First-principles data

r2SCAN predicts that ordered Rb₁.₅K₀.₅Se in P4̄m2 (at the lattice parameters of Rb₃KS₂) has a calculated minimum direct band gap of 2.464 eV.
r2SCAN predicts that polonium dioxide in Fm3̄m ((001) biaxial strain, ε = +3%) has a calculated minimum direct band gap of 2.506 eV.
HSE06 gives magnesium boron nitride in P4/mmm (-3% equibiaxial strain in (001), other strain components zero) a calculated minimum direct band gap of 1.715 eV.
PBEsol predicts that InAl₄BiSb₄ in Cm has a calculated minimum direct band gap of 0.679 eV.
SOGGA11-X gives EuMnSbF in Pmmn (P = 3 GPa) a calculated minimum direct band gap of 2.795 eV and a maximum local spin moment of 6.752 μ_B.
DD-r²SCANH predicts that Ge2Bi2S5 in P-3m1 has a calculated minimum direct band gap of 1.010 eV.
r²SCAN50 gives GeSiC2 in R3m (at 10 GPa) a calculated minimum direct band gap of 5.420 eV.
HSE06 predicts that MgAl2O4 spinel in Fd-3m (-1.2% uniaxial strain along [111]) has a calculated minimum direct band gap of 7.190 eV.
HSE06+D3(BJ) gives Au₂AsPSe₈ in P1 a calculated minimum direct band gap of 1.521 eV.
PBE0-1/3 predicts that YAgF₄ in P4/mmm has a calculated minimum direct band gap of 6.495 eV and a median optical transition energy E_med of 15.88 eV.
r²SCAN0 gives magnesium telluride in R3m ((0001) biaxial strain, ε = +0.5%) (remark: doubtful: the k-mesh, or the interpolation on it, may be too coarse) a calculated minimum direct band gap of 4.193 eV. Experiment gives unstrained MgTe (F-43m) a band gap of 3.5 eV (quoted in the Experimental column of Table 1).
GW (G0W0@PBEsol) gives CuPt-ordered In₀.₅Al₀.₅P in R3m (P = 1.5 GPa) a calculated minimum direct band gap of 2.409 eV. In the lab, In0.5Al0.5P (alloy, F-43m) shows a smallest direct gap of 2.69 eV (film, 5 K).
HSE06 predicts that yttrium mononitride in P6₃/mmc (under +3% shear between [11̄00] and [112̄0]) has a calculated minimum direct band gap of 1.980 eV. Experiment gives unstrained YN (Fm-3m) a smallest direct gap of 1.45 eV (powder, optical absorption edge).
MVS gives KNaCdO₂ in C2/m (at the lattice parameters of RbNaCdO₂) a calculated minimum direct band gap of 1.811 eV.
GLLB-SC predicts that Cs₂KAsF₆ in Fm3̄m has a calculated minimum direct band gap of 7.418 eV.
HSE06 predicts that CsInO₂ in R3m has a calculated minimum direct band gap of 3.608 eV.
vdW-DF3-opt1 predicts that barium monoxide in P6₃/mmc has a calculated minimum direct band gap of 2.079 eV. In experiments on BaO (NaCl type, Fm-3m), the smallest direct gap is 3.98 eV (single crystal, 2 K, direct gap at X point).
r2SCAN gives CdBe₄S₄Se in R3m a calculated minimum direct band gap of 1.297 eV.
mBEEF predicts that GeCu2O4 in C2/c (+2.4% uniaxial strain along [100]) has a calculated minimum direct band gap of 1.647 eV.
PBE0 gives AlB₂N₃ in Cm a calculated minimum direct band gap of 5.354 eV.
HSE06+D3(BJ) predicts that Sn3GeS2Se6 in P3m1 (+0.8% biaxial strain in the (0001) plane) has a calculated minimum direct band gap of 1.195 eV, a strain energy per atom of 1.306 meV atom⁻¹ and an average in-plane stress (σ_xx + σ_yy)/2 (tensile > 0) of 1.187 GPa.
DD-RSH-CAM gives Cd4Zn4S7Se in P3m1 (on the lattice of Mg4Zn4S7Se) a calculated minimum direct band gap of 2.479 eV.
HISS predicts that CsYSTe in R3m has a calculated minimum direct band gap of 3.007 eV.
PBEsol predicts that ordered LiInSe₁.₅Te₀.₅ in C2 has a calculated minimum direct band gap of 1.452 eV.